Computed values

[PBE] YAH (AlYO3), (11-20) plane strained biaxially by +1.5%: E_strained − E_unstrained = 4.334 meV per atom, average in-plane stress (σxx + σyy)/2 (tensile > 0) = 4.026 GPa
[MACE-MPA-0 (machine-learned potential)] Ni3Ag [Cmmm] (remark: without LO-TO splitting): top zone-centre optical mode = 266 cm⁻¹
[HSE06@PBE] rhombohedral SnHfCs4Cl12 [R-3m], (10-10) plane strained biaxially by -1.5%: calculated direct band gap = 4.299 eV
[PBE] cubic TlCo3N [Pm-3m], ↑↓↑↓ spin stacking of (111) planes: near-Fermi-level density of states (DOS, window half-width ≈ 0.4 eV) = 1.125 states/eV per atom, max. atomic spin moment ms = 0.686 μB, ΔE vs. the FM-initialized calculation = 46.25 meV per Co atom
[PBE] NbSe2, two-dimensional (2D) nanosheet, both in-plane lattice constants changed by +1.2%: near-Fermi-level density of states (DOS, window half-width ≈ 0.2 eV) = 0.932 states/eV per atom, E_strained − E_unstrained = 3.859 meV per atom, average in-plane stress σ2D (+ tensile, − compressive) = 1.370 N/m
[LDA] tetragonal Al2NiRu [P4mm]: V/N = 12 Å³ per atom
[PBEsol] rock-salt MgS [Fm-3m], (111) plane strained biaxially by +2.25%: lattice parameter along the a axis = 5.235 Å, density = 2.612 g/cm3, mean nearest-neighbour (NN) spacing = 2.618 Å, minimum distance from Mg to its nearest neighbors = 2.618 Å, distance from Mg to its farthest first-shell neighbor = 2.618 Å, ε⊥ (normal to the (111) plane) = -1.262 % [experiment: unstrained MgS (Fm-3m): a = 5.2 Å (298 K, X-ray powder diffraction); unstrained MgS (cubic, Fm-3m): density 2.68 g/cm³ (298 K)]
[PBEsol] monoclinic AlGa2InO6 [Cm]: minimum distance from In to its nearest neighbors = 2.092 Å, distance from In to its farthest first-shell neighbor = 2.210 Å
[GFN1-xTB (tight binding)] trigonal In2AlGa3N6 [P31m]: C44 = 33.86 GPa, Poisson's ratio from the Hill-averaged bulk and shear moduli = 0.301, Vickers hardness HV from an empirical formula = 6.300 GPa, aggregate compressional wave velocity VP = 5.208 km s⁻¹, transverse acoustic velocity vT in polycrystalline form = 2.779 km s⁻¹, ΘD (elastic) = 382.7 K
[AM05] hexagonal InN [P6_3/mmc]: V/N = 13 Å³ per atom [experiment: InN (P63mc): volume 15.39 Å³/atom (diffraction)]
[r2SCAN] rhombohedral AlInN2 [R3m], at the lattice parameters of InGaN2: mean nearest-neighbour (NN) spacing = 1.975 Å, average of the 4 shortest interatomic distances from the Al site = 1.984 Å
[GFN1-xTB (tight binding)] B20 CoSi [P2_13], (001) plane strained biaxially by -1.5%: E_strained − E_unstrained = 5.817 meV per atom, average in-plane stress (σxx + σyy)/2 (tensile > 0) = -5.592 GPa
[rVV10] Ga2AlBN4 [Cm]: electron band mass = 0.30 m₀
[LDA] tetragonal AgO4I [I-42m] (remark: doubtful: it includes the strain energy of another functional's geometry): formation energy from the elements = -0.1 eV/atom
[PET-OMat-S (machine-learned potential)] trigonal VFeAs2 [P-3m1]: C44 = 138.6 GPa, Poisson's ratio from the Hill-averaged bulk and shear moduli = 0.309, aggregate compressional wave velocity VP = 5.299 km s⁻¹, transverse acoustic velocity vT in polycrystalline form = 2.784 km s⁻¹, ΘD (elastic) = 376.5 K
[r2SCAN] CuGaW2O8 [P2], -1.2% uniaxial strain along [001]: distance from Cu to its farthest first-shell neighbor = 2.236 Å, average lateral strain = 0.427 %
[PET-MAD-S 1.6+D3(BJ) (machine-learned potential)] hexagonal B2NP [P-6m2]: lowest Γ-point phonon frequency excluding acoustic modes (imaginary reported as negative) = -69.36 cm⁻¹
[PBEsol] rutile SnO2, (110) plane strained biaxially by -1.2%: E_strained − E_unstrained = 6.041 meV per atom, average in-plane stress (σxx + σyy)/2 (tensile > 0) = -6.595 GPa
[SevenNet-l3i5 (machine-learned potential)] rock-salt LaAs, (001) plane strained biaxially by +3%: V/N = 31 Å³ per atom [experiment: unstrained LaAs (Fm-3m): volume 28.72 Å³/atom (diffraction)]
[GW (G₀W₀@PBEsol)] trigonal AlGaN2 [P3m1], -1% uniaxial deformation along [11-20]: calculated electronic band gap = 4.3 eV
[LDA] orthorhombic PdSr [Cmcm]: near-Fermi-level density of states (DOS, window half-width ≈ 0.2 eV) = 0.288 states/eV per atom
[HSE06@PBE] In2GaAl2Sb5 [Cm], -4.5% biaxial strain in the (001) plane, other dimensions held: calculated direct band gap = 1.417 eV
[revPBE] tetragonal FeCrB2 [I4_1md], +2% uniaxial deformation along [110]: magnetic moment per atom = 0.5 Bohr magnetons per atom
[LDA] hexagonal AlB5Sb6 [P-6m2] (remark: doubtful): near-Fermi-level density of states (DOS, window half-width ≈ 0.4 eV) = 0.309 states/eV per atom